Task: estimate the r2SCAN result for VTiN2 (space group Pmm2).
Answer: longest center-to-vertex distance in the V coordination polyhedron 2.099 Å

Task: estimate the PBEsol result for NiCuAl (space group P3m1).
Answer: mean density of states in a window of roughly ±0.2 eV centred on E_F 0.456 states/eV per atom

Q: What does PBE give for TaSSe (space group P-3m1) (P-3m1-ordered, unlike-pair fraction 25%) (remark: doubtful: it includes the strain energy of another functional's geometry)?
A: The heat of formation is -0.9 eV per atom.

Q: What does MACE-MPA-0 (machine-learned potential) give for Sn2Cs2Cl3I3 (space group P-4m2)?
A: The heat of formation is -1.3 eV per atom.

Q: What does PBEsol give for Mg3CdZn2O6 (space group P3m1) (at 5 GPa)?
A: The mean atomic volume is 10 Å³ per atom.

Q: What does HSE06@PBE give for ordered SnS1.25Se0.75 (space group P3m1) (under biaxial strain of +1.6% in the (0001) plane)?
A: The calculated minimum direct energy gap is 1.610 eV.
Experimentally, unstrained SnS1.25Se0.75 (alloy, P-3m1) has an optical gap of 1.71 eV (300 K, piezoreflectance).

Task: estimate the SevenNet-0 (machine-learned potential) result for ordered Mg0.8Zn0.2O (space group R-3m) (uniaxial strain ∥ [0001]: -1%).
Answer: mean atomic volume 10 Å³ per atom

Task: estimate the GFN1-xTB (tight binding) result for ordered In0.5Ga0.5N (space group P3m1) (under biaxial strain of +1% in the (10-10) plane).
Answer: mean atomic volume 15 Å³ per atom

Q: What does PBE give for zirconium orthosilicate (space group Pmc2_1)?
A: The reciprocal of the direction-averaged inverse hole effective mass is 3.617 mₑ.

Q: What does r2SCAN+rVV10 give for TlFeCo2 (space group Fm-3m) (remark: doubtful: it includes the strain energy of another functional's geometry)?
A: The heat of formation is 0.3 eV per atom.

Task: estimate the PET-OMAD-S (machine-learned potential) result for MoWSeTe3 (space group Pm) (remark: doubtful: it includes the strain energy of another functional's geometry).
Answer: heat of formation -0.2 eV per atom

Task: estimate the PET-OMAD-S (machine-learned potential) result for rhombohedral scandium trifluoride (space group R-3c) (remark: doubtful).
Answer: mean atomic volume 16 Å³ per atom
Experimentally, ScF3 (Pm-3m) has a volume of 16.15 Å³/atom (300 K, diffraction).

Q: What does PBE give for 8H-zinc(II) sulfide (under uniaxial strain of +4.5% in the [0001] direction, other dimensions fixed)?
A: The strain energy per atom is 15.86 meV/atom and the uniaxial stress (tension positive) is 5.411 GPa.

Task: estimate the rSCAN result for CdPbS2 (space group P3m1).
Answer: calculated minimum direct energy gap 1.812 eV

Q: What does MACE-MPA-0 (machine-learned potential) give for Al3Co6TaTi2 (space group Pmm2)?
A: The heat of formation is -0.4 eV per atom.

Task: estimate the LAK result for CuNi (space group Cmmm) (remark: doubtful).
Answer: mean density of states in a window of roughly ±0.2 eV centred on E_F 0.830 states/eV per atom

Q: What does PET-OMAD-S (machine-learned potential) give for tantalum(V) oxide (space group Pmmn) (uniaxial strain ∥ [001]: -3%)?
A: The mean atomic volume is 13 Å³ per atom.
When unstrained Ta2O5 (Pmmm) is measured, the volume is 12.73 Å³/atom (diffraction).

Task: estimate the MACE-MPA-0 (machine-learned potential) result for VHfCN (space group R3m).
Answer: mean atomic volume 11 Å³ per atom

Q: What does r2SCAN give for In5AlSb6 (space group P3m1)?
A: The calculated electronic band gap is 0.3 eV.

Task: estimate the SevenNet-0 (machine-learned potential) result for AgHgO (space group F-43m).
Answer: lowest zone-center optical phonon frequency (negative if imaginary) -94.45 cm⁻¹

Task: estimate the PET-MAD-S 1.6 (machine-learned potential) result for BaSrNBr (space group R3m) (+1.2% uniaxial strain along [0001]).
Answer: mean atomic volume 27 Å³ per atom

Task: estimate the GW (G0W0@PBE) result for Sc2SeTe2 (space group R3m).
Answer: calculated minimum direct energy gap 2.260 eV

Q: What does r2SCAN give for Zn2GeSiN4 (space group P2_1) (shear strain of +6.75% between the [001] and [010] directions)?
A: The average electron effective mass is 0.27 mₑ.

Task: estimate the r2SCAN result for ordered Ga0.5Al0.5P (space group P3m1).
Answer: mean atomic volume 20 Å³ per atom